Computed values

formula, measured, theory, V/N [Å^3/atom]
wurtzite CuI, volume 28.51 Å³/atom (diffraction), GFN1-xTB (tight binding), 30